C10H8BCl2N2 (P-1), at 4 GPa by HSE06+D3 -> calculated E_gap 0.38 eV
Mg3RuPd2InPb2 (Amm2) by rev-vdW-DF2 -> density of electronic states g(E) within roughly 0.2 eV on either side of the Fermi level 0.463 states/eV per atom
VCrCo6 (P-6m2) by WC -> density of electronic states g(E) within roughly 0.2 eV on either side of the Fermi level 0.953 states/eV per atom
RhCo3P (Pm-3m) by PBEsol -> D_calc 7.805 g/cm3, ⟨dNN⟩ 2.189 Å, unit-cell parameter a 4.043 Å, mean bond length between the P site and its 6 nearest neighbours 2.022 Å
Co7Si (Fm-3m) by BEEF-vdW -> heat of formation -0.09 eV atom⁻¹
Al3B2Sb5 (I-4m2), -4.5% biaxial strain in the (001) plane by sX-LDA -> calculated minimum direct band gap 0.530 eV
Fe2Ir5Ni2Si (P4/mmm) by OFR2 -> density of electronic states g(E) within roughly 0.2 eV on either side of the Fermi level 1.144 states/eV per atom
carbon diselenide (P4_2/mnm), at 0.5 GPa, started as P42/mnm by HSE06+D3 -> relative enthalpy ΔH vs. the Cmce polymorph 19.01 meV/atom
Ca2TaHfO6 (R3) by MS-PBEl -> density of electronic states g(E) within roughly 0.2 eV on either side of the Fermi level 0.298 states/eV per atom
Ge2Bi2S5 (P-3m1) by optPBE-vdW -> reciprocal of the direction-averaged inverse hole effective mass 0.434 m₀, median of the energy distribution of optical transitions 2.728 eV
Si3NbO8 (Cmmm) by PBEsol+DMFT -> largest screened d-shell local moment in the paramagnetic phase 0.209 μ_B, largest unscreened (instantaneous) d-shell local moment 1.471 μ_B, m*/m_band 1.214
Ta2VWN4 (P3m1), -3.6% biaxial strain in the (0001) plane by PET-OMat-S (machine-learned potential) -> volume per atom 9.6 Å3/atom
Sn2TiO4 (P4_2/mbc), +3% uniaxial strain along [110] by r2SCAN -> unit-cell parameter a 8.641 Å, lattice parameter c 5.910 Å, D_calc 5.261 g/cm3, ⟨dNN⟩ 2.017 Å, minimum first-shell coordination distance d_min of Ti 1.971 Å, distance from titanium to the furthest atom in its first coordination sphere 2.003 Å; vs experimental value: unstrained Sn2TiO4 (P42/mbc): a = 8.492, c = 5.923 Å (X-ray diffraction)
YAlCl6 (C2), +2% biaxial strain in the (001) plane by B3LYP -> calculated E_gap 6.11 eV
Ni7PdAl4 (Pm) by rMS-RPBEl (remark: doubtful: it includes the strain energy of another functional's geometry) -> heat of formation -0.55 eV atom⁻¹
MgSn3S2Se2 (R-3m) by r2SCAN -> heat of formation -0.66 eV atom⁻¹
TaCoPtAl5 (Pmm2) by EAM (force field) (remark: doubtful: it relaxed to a cell whose proportions differ from the given one's by over 8%) -> VRH shear modulus G 34.90 GPa, VRH-averaged elastic modulus E 95.86 GPa, Poisson's ratio (Hill) 0.374, longitudinal wave speed cL in a polycrystal 4.756 km s⁻¹, shear sound speed (polycrystalline) 2.137 km s⁻¹, elastic Debye temperature θD 287.9 K
Al4As3Sb (R3m), +1% uniaxial strain along [0001] by HSEsol -> calculated minimum direct band gap 1.367 eV, reciprocal of the direction-averaged inverse hole effective mass 0.267 m₀
SnCd2S2Se (I4mm), +1.5% biaxial strain in the (110) plane, other dimensions held by HSE06 -> density of electronic states g(E) within roughly 0.2 eV on either side of the Fermi level 0.083 states/eV per atom
VMnFeGa (F-43m) by rVV10 -> magnetic moment 0.23 μ_B/atom; vs experimental value: VMnFeGa (alloy, disordered L2_1-type Heusler, Fe/Mn mixed 50:50, Fm-3m): saturation moment per atom 0.23 μB (5 K, isothermal magnetization)
Ge5C3 (P-43m) by r2SCAN -> volume per atom 14.4 Å3/atom
Ag2CdSiSe2Te2 (Fmm2) by PET-OMAD-S (machine-learned potential) (remark: without LO-TO splitting) -> highest optical phonon frequency at Γ 368 cm⁻¹
HfZr2VN4 (C2), no spin by OFR2 (remark: doubtful: it includes the strain energy of another functional's geometry) -> energy relative to the solution obtained from ferromagnetic initial spins 203.5 meV per V atom
TaNbC2 (P-6m2), at 10 GPa by optB88-vdW -> lowest q = 0 optical phonon frequency ν_opt (minus sign if imaginary) 161.6 cm⁻¹
V6Cr2Mo3In (Immm), at 9 GPa by SCAN+rVV10 -> density of electronic states g(E) within roughly 0.4 eV on either side of the Fermi level 0.730 states/eV per atom
Fe3PdNi12 (P4/mmm), +4.5% shear strain between [001] and [110] by PBEsol -> ⟨dNN⟩ 2.420 Å, minimum first-shell coordination distance d_min of Ni 2.394 Å, distance from nickel to the furthest atom in its first coordination sphere 2.611 Å
Bi2S3 (P31c), -0.8% biaxial strain in the (0001) plane by r2SCAN -> E_strained − E_unstrained 0.755 meV/atom, half-trace of the in-plane stress tensor (compression negative) -0.484 GPa
SnGeCSi5 (P222), +3% uniaxial strain along [001] by SCAN -> density of electronic states g(E) within roughly 0.2 eV on either side of the Fermi level 0.135 states/eV per atom
CsLaSTe (R3m), -1.2% biaxial strain in the (0001) plane by PBEsol -> E_strained − E_unstrained 2.304 meV/atom, half-trace of the in-plane stress tensor (compression negative) -0.764 GPa
LiCuAg2Cl4 (Pmm2) by MS-PBEl (remark: doubtful: it includes the strain energy of another functional's geometry) -> total-energy difference E − E(ordered I-42m) 0.009 meV/atom
CdSiSbAs (I212121) by MACE-MPA-0 (machine-learned potential) -> lowest q = 0 optical phonon frequency ν_opt (minus sign if imaginary) 33.16 cm⁻¹
Ru3Zn2Sn (P-3m1) by PET-OMat-S (machine-learned potential) (remark: without LO-TO splitting) -> highest optical phonon frequency at Γ 228 cm⁻¹